{"formula": "ZnCN2", "sg": "I-42d", "case": "-1.5% uniaxial strain along [110], other dimensions held", "xc": "GGA-PBEsol", "strain energy [meV/atom]": 0.845, "uniaxial stress σ (positive in tension) [GPa]": -1.390}
{"formula": "Ca2NiN2", "sg": "C2/m", "experiment": "Ca2NiN2 (I4/mmm): volume = 15.56 Å³/atom (297 K, diffraction)", "xc": "r²SCAN+rVV10", "average volume per atom [Å^3/atom]": 15}
{"formula": "Ca2H2O2ClBr", "sg": "P3m1", "xc": "r²SCAN", "electron band mass [m0]": 0.40}
{"formula": "RuCu2", "sg": "P-3m1", "xc": "rSCAN", "formation energy [eV/atom]": 0.2}
{"formula": "BAl3N2As2", "sg": "Cm", "xc": "HSEsol", "theoretical minimum direct energy gap [eV]": 0.665}
{"formula": "ScAg3As2O8", "sg": "C2/m", "case": "P = 8 GPa", "xc": "r²SCAN", "remark": "without LO-TO splitting", "highest phonon wavenumber at q = 0 (without LO–TO splitting) [1/cm]": 889}
{"formula": "CuAl4Si", "sg": "R-3m", "xc": "rMS-RPBEl", "remark": "doubtful: it includes the strain energy of another functional's geometry", "formation energy [eV/atom]": 0.0}
{"formula": "AgCuTl2Se4", "sg": "I-42m", "xc": "PET-OMat-S (machine-learned potential)", "C44 [GPa]": 22.58, "frequency of the highest optical mode at Γ in the computed cell [1/cm]": 178.5, "Poisson's ratio ν_H in the Hill approximation": 0.342, "polycrystalline P-wave velocity [km/s]": 3.128, "transverse wave speed c_T in a polycrystalline solid [km/s]": 1.534, "elastic-constant Debye temperature T_D [K]": 168.2}
{"formula": "K2Mg2Si2O7", "sg": "P-31m", "case": "P = 3 GPa", "xc": "HSE", "volumetric strain [%]": -2.369}
{"formula": "ordered Hf0.5Ti0.5Se2", "sg": "P2/m", "case": "P = 1 GPa", "xc": "rVV10", "average volume per atom [Å^3/atom]": 23}
{"formula": "rock-salt aluminum nitride", "experiment": "AlN (F-43m): highest zone-centre phonon = 646 cm⁻¹ (film, infrared spectroscopic ellipsometry)", "xc": "r²SCAN", "remark": "without LO-TO splitting", "highest phonon wavenumber at q = 0 (without LO–TO splitting) [1/cm]": 475}
{"formula": "MgCd2HgTe4", "sg": "P-42m", "xc": "GGA-PBEsol", "frequency of the highest optical mode at Γ in the computed cell [1/cm]": 245.7, "formation energy referenced to the P-43m phases of MgCd3Te4 and MgHg3Te4 [meV/atom]": 1.517}